Computed values

Ti7Rh [Immm], (100) slab, 7.7-Å-thick slab / BEEF-vdW / work function 3.65 eV
Ru [R-3m], (0001) surface, 17.1 Å film / HSE06 / work function 5.03 eV; vs measured: Ru (P63/mmc): work function 5.51 eV ((0001) face)
Ca5Au4Ge [P4/mmm], (110) slab, 7.5-Å-thick slab / PBEsol / work function 2.99 eV
Sc3GaO, (110)-cut slab, thickness t ≈ 13 Å (ordered-cell indices), Bi substitution at the outermost Sc sites / BEEF-vdW / work function 4.24 eV
CeAgSi2 [Cmcm], (001) slab, 6.2-Å-thick slab / PBEsol+SOC / work function 3.88 eV
Pd4Au5, (001)-cut slab, ~12 Å slab cut parallel to the {100} planes of the cubic parent structure / HSE12 / work function 5.16 eV
La2Ru2Al [Immm], (100) slab, 4.0-Å-thick slab / r2SCAN+SOC / work function 2.78 eV
Ba3Pt7Ga2 [C2/m], (100) slab, 4.6-Å-thick slab / SOGGA / work function 3.17 eV